First-principles data

Calculations on GeTi (space group P213) with r2SCAN+rVV10 yield an E_form of -0.49 eV per atom. Calculations on a (31-1)-oriented surface of AsBe2P3Sn2 (space group C2) with r²SCAN yield a surface energy γ of 0.98 J/m2. With r²SCAN, we obtain for BCeIr2 (space group P6222) a volume of 16.2 A^3/atom. Calculations on Gd10S19 (space group P42/n) with r²SCAN yield a volume of 21.0 A^3/atom. With r²SCAN, we obtain for NbFeSi2 (space group Pbam) a maximum local moment m_max of 1.41 Bohr magnetons, a saturation magnetization of 0.00 T, an absolute spin polarisation at the Fermi level of 0.00 % and a lowest energy among non-FM spin configurations, referenced to FM of -13 meV per magnetic atom. With r2SCAN+rVV10, we obtain for NaO3Pa (space group Pm-3m) an E_form of -3.23 eV per atom. With r²SCAN, we obtain for O8Si2V3 (space group P21/c) a G of 69 GPa and a modulus of elasticity in tension of 177 GPa. Calculations on AlF2H (space group C2/c) with DD-r2SCANH yield a calculated bandgap of 10.71 eV. Calculations on Y5Al3C4 (space group P4/mbm) with r2SCAN+rVV10 yield a specific surface energy of the easiest face in its most favourable termination of 1.27 J/m2 and a work function of the most stable termination of the lowest-energy surface of 3.16 eV. Calculations on Mg at infinite dilution in MgTi35 (space group P-6m2) with r²SCAN yield a dopant solution energy of 0.54 eV, a dopant solution energy at the solubility limit of 0.54 eV, a volume change per dopant atom of 2.6 Å3 and a vacancy–solute binding energy Eb of 0.18 eV. With r²SCAN, we obtain for V2IrC (space group P63/mmc) a G of 160 GPa and a modulus of elasticity in tension of 405 GPa. With r2SCAN+rVV10, we obtain for K5Br4Cl (space group I4/m) a magnetic moment per atom of 0.00 Bohr magnetons per atom. Calculations on K4CdV5O15Cl (space group P4) with r²SCAN yield a magnetic moment per atom of 0.00 Bohr magnetons per atom. With r²SCAN, we obtain for a (10-1)-oriented surface of Ge4Nb2Ta3 (space group P21/c) a surface energy γ of 1.66 J/m2. Calculations on Br24Cs16Hg7I8Mg (space group Cm) with HSEsol yield an E_form of -1.40 eV per atom. With r²SCAN, we obtain for Y3Au4Al7 (space group Immm) an E_form of -0.70 eV per atom. Calculations on the (010) surface of LaMoO4 (space group C2/c) with r2SCAN+U yield a surface energy γ of 0.74 J/m2. With r²SCAN, we obtain for interstitial S in monoclinic tridymite (silicon(IV) oxide) (space group Cc) (remark: with the framework broken) a binding energy for single-S insertion of -2.74 eV. With HSE06, we obtain for N4SnSr4 (space group P-1) (remark: with spin-orbit coupling) an energy above the convex hull of competing phases of 51 meV atom⁻¹. With r2SCAN+rVV10, we obtain for orthorhombic lanthanum lutetium oxide a theoretical density of 8.29 g cm⁻³, an energy above the convex hull of competing phases of -18 meV atom⁻¹ and a cohesive energy per atom of 7.32 eV per atom. Calculations on a (210)-oriented surface of F7NbOSe (space group Pnma) with r2SCAN+rVV10 yield a surface energy γ of 0.16 J/m2. Calculations on AgZn2InS4 (space group I-42m) with r²SCAN yield a hydrogenic donor binding energy of 30.2 meV, an aB* of a hydrogen-like donor of 26.0 Å and an ε_static (point-charge screening) of 9.1. Calculations on C4HfSc5 (space group C2/m) with r²SCAN yield an E_form of -0.68 eV per atom. Measurements on Be2C (Fm-3m) find a volume of 6.77 Å³/atom (diffraction). With HSE06, we obtain for antifluorite diberyllium carbide a volume of 6.7 A^3/atom.